Relaxed structures from a DFT study of cubic SrTiO3 (Pm-3m) with Cl on 4.17% of the O sites (2.1×10²¹ cm⁻³); periodic array of neutral dopants, at the undoped r2SCAN lattice

They can include metastable forms, forms that only their symmetry keeps from distorting, and reference structures, such as a clean host or a free molecule. Many lattices were held, and may come from another functional.

A doped cell (Sr8Ti8O23Cl), relaxed in r2SCAN on the undoped crystal's lattice:
{"group": "P4/mmm", "cell": {"a": 7.813, "c": 7.813}, "sites": [["Cl", "1a", 0, 0, 0], ["O", "1b", 0, 0, 0.5], ["O", "1c", 0.5, 0.5, 0], ["O", "1d", 0.5, 0.5, 0.5], ["O", "2e", 0, 0.5, 0.5], ["O", "2f", 0, 0.5, 0], ["O", "8s", 0, 0.2497, 0.2594], ["O", "8t", 0.251, 0.5, 0.2486], ["Sr", "4j", 0.2613, 0.2613, 0], ["Sr", "4k", 0.2552, 0.2552, 0.5], ["Ti", "2g", 0, 0, 0.2765], ["Ti", "2h", 0.5, 0.5, 0.2517], ["Ti", "4i", 0, 0.5, 0.2516]]}
